rhombohedral AgCo$_{3}$Ti$_{2}$ (space group R$\bar{3}$m)
functional: EAM (force field)
G$_{H}$: 50.95 GPa
Hill-averaged Young's modulus: 136.9 GPa
c$_{11}$: 231.7 GPa
c$_{12}$: 121.6 GPa
c$_{13}$: 102.5 GPa
c$_{33}$: 202.0 GPa

Fe2Co7Ni (space group P3m1)
functional: MEAM (force field)
G$_{H}$: 83.04 GPa
Hill-averaged Young's modulus: 219.3 GPa
c$_{11}$: 312.7 GPa
c$_{12}$: 149.9 GPa
c$_{13}$: 137.6 GPa
c$_{33}$: 361.6 GPa

In4AlP5 (space group Cm)
functional: PET-OMAD-S (machine-learned potential)
G$_{H}$: 32.24 GPa
Hill-averaged Young's modulus: 83.56 GPa

monoclinic VNbTi$_{2}$O$_{8}$ (space group Cm)
functional: PET-OMat-S+D3(BJ) (machine-learned potential)
G$_{H}$: 50.56 GPa
Hill-averaged Young's modulus: 137.8 GPa

monoclinic TiHfSr$_{2}$O$_{6}$ (space group C2/m)
functional: MACE-MPA-0 (machine-learned potential)
G$_{H}$: 76.75 GPa
Hill-averaged Young's modulus: 199.2 GPa
Poisson's ratio (Hill): 0.297
v$_{L}$ (polycrystal): 6.493 km s⁻¹
transverse acoustic velocity v$_{T}$ in polycrystalline form: 3.486 km s⁻¹
Debye temperature (elastic): 491.8 K

Hf4ZrSe10 (space group P-3m1)
functional: MACE-MPA-0+D3(BJ) (machine-learned potential)
G$_{H}$: 25.31 GPa
Hill-averaged Young's modulus: 59.58 GPa
c$_{11}$: 112.7 GPa
c$_{12}$: 13.65 GPa
c$_{13}$: 5.54 GPa
c$_{33}$: 38.81 GPa

trigonal ZrHfCN (space group P3m1)
functional: PET-OMat-S (machine-learned potential)
G$_{H}$: 144.0 GPa
Hill-averaged Young's modulus: 357.2 GPa
c$_{11}$: 442.8 GPa
c$_{12}$: 132.3 GPa
c$_{13}$: 104.4 GPa
c$_{33}$: 492.8 GPa

TiO2 (space group P6222)
functional: PBEsol
G$_{H}$: 13.22 GPa
Hill-averaged Young's modulus: 37.57 GPa
c$_{11}$: 101.5 GPa
c$_{12}$: 62.07 GPa
c$_{13}$: 71.18 GPa
experiment: TiO2 (phase not stated): shear modulus = 111.5 GPa (ceramic, pore-free), Young's modulus = 283 GPa (298 K, isotropic average from single-crystal elastic constants)

zinc-blende CdTe (space group F-43m)
functional: PBEsol
G$_{H}$: 14.09 GPa
Hill-averaged Young's modulus: 38.00 GPa
Poisson's ratio (Hill): 0.348
v$_{L}$ (polycrystal): 3.224 km s⁻¹
transverse acoustic velocity v$_{T}$ in polycrystalline form: 1.557 km s⁻¹
Debye temperature (elastic): 160.4 K
experiment: shear modulus = 14 GPa (polycrystal, 298 K), Young's modulus = 38.4 GPa, Poisson's ratio = 0.4, longitudinal speed of sound = 3.4 km/s (zincblende, 300 K), transverse speed of sound = 1.7 km/s (zincblende, 300 K), Debye temperature = 162 K

Zr4Cr3N7 (space group C2/m)
functional: MACE-MPA-0 (machine-learned potential)
G$_{H}$: 106.0 GPa
Hill-averaged Young's modulus: 273.8 GPa
Poisson's ratio (Hill): 0.291
v$_{L}$ (polycrystal): 7.254 km s⁻¹
transverse acoustic velocity v$_{T}$ in polycrystalline form: 3.936 km s⁻¹
Debye temperature (elastic): 592.8 K

trigonal Hg$_{2}$Cd$_{2}$S$_{3}$Te (space group P3m1)
functional: PET-OMat-S (machine-learned potential)
G$_{H}$: 14.02 GPa
Hill-averaged Young's modulus: 38.06 GPa
c$_{11}$: 62.21 GPa
c$_{12}$: 36.30 GPa
c$_{13}$: 30.90 GPa
c$_{33}$: 81.11 GPa

monoclinic LiScN2F2 (space group P21/c, #14)
functional: PET-MAD-S 1.6 (machine-learned potential)
G$_{H}$: 35.27 GPa
Hill-averaged Young's modulus: 87.77 GPa

cubic BiCa$_{6}$SiN$_{2}$ (space group Fm$\bar{3}$m)
functional: MACE-MPA-0 (machine-learned potential)
G$_{H}$: 33.37 GPa
Hill-averaged Young's modulus: 80.80 GPa
c$_{11}$: 83.22 GPa
c$_{12}$: 28.20 GPa
c$_{44}$: 37.97 GPa
Poisson's ratio (Hill): 0.211

MnPdCoNi5 (space group Pmm2)
functional: MACE-MPA-0 (machine-learned potential)
G$_{H}$: 91.24 GPa
Hill-averaged Young's modulus: 234.4 GPa
Poisson's ratio (Hill): 0.285
v$_{L}$ (polycrystal): 5.792 km s⁻¹
transverse acoustic velocity v$_{T}$ in polycrystalline form: 3.178 km s⁻¹
Debye temperature (elastic): 463.2 K

ZrSiC2 (space group P63mc)
functional: PET-OMat-S+D3(BJ) (machine-learned potential)
G$_{H}$: 47.85 GPa
Hill-averaged Young's modulus: 130.5 GPa
c$_{11}$: 255.1 GPa
c$_{12}$: 105.0 GPa
c$_{13}$: 95.88 GPa
c$_{33}$: 339.9 GPa

tetragonal NbN (space group I4$_{1}$md)
functional: PBE
G$_{H}$: 234.9 GPa
Hill-averaged Young's modulus: 564.8 GPa
c$_{11}$: 693.9 GPa
c$_{12}$: 143.8 GPa
c$_{13}$: 140.1 GPa
experiment: NbN (hexagonal epsilon-NbN, P63/mmc): shear modulus = 200.5 GPa (ceramic, 300 K, ultrasonic interferometry); NbN (ε, hexagonal, P63/mmc): Young's modulus = 480 GPa